First-principles data

With MACE-MPA-0 (machine-learned potential), we obtain for VNbO4 in Cmmm, orthorhombic an average volume per atom of 11.6 Å^3/atom. With r²SCAN, we obtain for YSc2InN4 in I4/mmm, tetragonal an average volume per atom of 12.7 Å^3/atom. In experiments on MgTe (P63mc) at ambient pressure, the volume is 33.00 Å³/atom (diffraction). Calculations on wurtzite MgTe (at 2 GPa) with GGA-PBEsol yield an average volume per atom of 31.7 Å^3/atom. Calculations on Sc2AlGaSiO8 in Cm, monoclinic (ε_biax = -1% in the (010) plane) with GGA-PBEsol yield an average volume per atom of 10.2 Å^3/atom. Calculations on W5Co in Cmmm, orthorhombic (at 2.5 GPa) with EAM (force field) yield an average volume per atom of 15.3 Å^3/atom. In the lab, CsPbF3 (Pm-3m) shows a volume of 21.77 Å³/atom (diffraction). Calculations on cubic perovskite CsPbF3 with GGA-PBEsol yield an average volume per atom of 22.2 Å^3/atom. With GGA-PBE, we obtain for NaYBi in I4/mmm, tetragonal (ε_biax = -4.5% in the (001) plane) an average volume per atom of 27.5 Å^3/atom. When BN (P63/mmc) is measured, the volume is 9.04 Å³/atom (diffraction). With rVV10, we obtain for BN in P63/mmc, hexagonal an average volume per atom of 9.2 Å^3/atom. With PET-MAD-S 1.6 (machine-learned potential), we obtain for InGa3P4 in Cm, monoclinic (ε_biax = +3.6% in the (100) plane) an average volume per atom of 22.7 Å^3/atom. With r²SCAN, we obtain for TaNbC2 in Pm, monoclinic an average volume per atom of 12.1 Å^3/atom. With GGA-PBE, we obtain for Cr9Os5Pt in Cmm2, orthorhombic an average volume per atom of 13.2 Å^3/atom. In experiments on YAlO3 (P63/mmc) at ambient pressure, the volume is 12.34 Å³/atom (diffraction). With GGA-PBEsol, we obtain for YAlO3 in R-3 (at 2 GPa) an average volume per atom of 11.1 Å^3/atom. In the lab, unstrained Mg3As2 (Pn-3m) shows a volume of 22.70 Å³/atom (diffraction). Calculations on Mg3As2 in Pn-3m, cubic (ε_biax = +2.4% in the (001) plane) with PET-OMat-S+D3(BJ) (machine-learned potential) yield an average volume per atom of 23.7 Å^3/atom. Experiment gives EuPtGe3 (I4mm) a volume of 20.05 Å³/atom (293 K, diffraction). Calculations on EuPtGe3 in I4mm with PET-OMat-S (machine-learned potential) yield an average volume per atom of 20.6 Å^3/atom. Measurements on unstrained LaSb5O12 (R-3m) find a volume of 13.96 Å³/atom (293 K, diffraction). Calculations on LaSb5O12 in R-3m, rhombohedral (ε_biax = +1% in the (0001) plane) with PET-OMat-S (machine-learned potential) yield an average volume per atom of 14.9 Å^3/atom. With DFT-LDA, we obtain for KRbFBr in Pmmm, orthorhombic (at 3 GPa) an average volume per atom of 22.6 Å^3/atom. Calculations on Al3GaN4 in Pm-3m (at 6 GPa) with GGA-PBEsol yield an average volume per atom of 8.4 Å^3/atom. With DFT-LDA, we obtain for HfZr2Se6 in P-3m1 an average volume per atom of 22.1 Å^3/atom. Calculations on B6N5As in R32, rhombohedral with GFN1-xTB (tight binding) yield an average volume per atom of 9.5 Å^3/atom. Calculations on Cd2SeTe in R-3m with r²SCAN yield an average volume per atom of 25.6 Å^3/atom. Calculations on FeNiB2 in I-4m2, tetragonal with GGA-PBE yield an average volume per atom of 8.0 Å^3/atom. Calculations on Pt2Ag2AlAs in P4mm with PET-OMat-S (machine-learned potential) yield an average volume per atom of 17.7 Å^3/atom. With GGA-PBE, we obtain for Cd2Hg2S2TeSe in Pm (+0.8% uniaxial strain along [001]) an average volume per atom of 29.9 Å^3/atom. With GGA-PBE, we obtain for In2GaP3 in Imm2, orthorhombic an average volume per atom of 24.7 Å^3/atom. Measurements on BaFCl (P4/nmm) find a volume of 23.25 Å³/atom (diffraction). Calculations on matlockite-type BaFCl in P4/nmm, tetragonal with GGA-PBE yield an average volume per atom of 23.9 Å^3/atom. With r²SCAN, we obtain for SnWO5 in I4mm, tetragonal (at 5 GPa) an average volume per atom of 17.7 Å^3/atom. With MACE-MPA-0 (machine-learned potential), we obtain for ScBP2 in P-3m1, trigonal an average volume per atom of 15.1 Å^3/atom. With GGA-PBEsol, we obtain for MgZnO2 in P3m1 an average volume per atom of 11.9 Å^3/atom. With SevenNet-l3i5 (machine-learned potential), we obtain for LiMnAs in P4/nmm, tetragonal an average volume per atom of 14.7 Å^3/atom. With PBE+D3(BJ), we obtain for Nb2S3Se in P3m1 (-1% biaxial strain in the (0001) plane) an average volume per atom of 19.0 Å^3/atom. When HfH2 (I4/mmm) is measured, the volume is 8.79 Å³/atom (diffraction). Calculations on ε-HfH2 in I4/mmm, tetragonal with SevenNet-l3i5 (machine-learned potential) yield an average volume per atom of 8.7 Å^3/atom. Calculations on CuAuO2 in R-3m (at 8 GPa) with GGA-PBE yield an average volume per atom of 11.6 Å^3/atom.